First-principles data

Crystal, Symmetry, System, Functional, Theoretical band gap E_g [eV], lab value
alpha-NaFeO2-type LiInSe₂, R3̄m, -, PBE, 0.8, LiInSe2 (Pna21): band gap 2.86 eV
cubic PbHfO3, Pm-3m, -, AM05, 2.4, "PbHfO3 (perovskite, Pbam): band gap 3.4 eV (optical measurement)"
tetragonal Fe₂CoPd₅, P4/mmm, -1.5% isotropic strain within the (100) plane, WC, 0.0, -
rhombohedral ScIn₂GaO₆, R3, -1.6% [112̄0] uniaxial strain, HSE06, 4.3, -
BiSb₅Te₉, -, "atomically thin sheet, ε_yy = +2%, other strain components zero, y in-plane and ⊥ shortest lattice vector", HSE06@PBE, 0.9, -
Hf₃S₄Se₂, -, "atomically thin sheet, ε_yy = +1%, other strain components zero, y in-plane and ⊥ shortest lattice vector", PBE0@PBE, 2.5, -
W2SSeTe2, P3m1, -, LDA, 0.5, -
orthorhombic SrCaTi₂O₆, Imm2, lattice parameters set to SrCaZr₂O₆ values, PBEsol, 2.5, -
AuCu7O4, P2/m, -, WC, 0.3, -
Cu2ClI, P3m1, -, LDA (VWN), 0.4, -
trigonal PbPtS₄, P3̄m1, -, PBE+D3(BJ), 0.0, -
SnMoS4, P-6m2, -1% biaxial strain in the (0001) plane, B3LYP, 1.2, -
SnPtSe₄, -, atomically thin sheet, LDA, 0.7, -
cubic PbVO3, Pm-3m, spins alternating (111) planes, HSE03, 0.0, -
tetragonal Pb₂HgH₆, I4/mmm, -, AM05, 0.0, -
GaGe2SbTe5, P3m1, "+1.5% biaxial strain in the (0001) plane, other dimensions held", rVV10, 0.0, -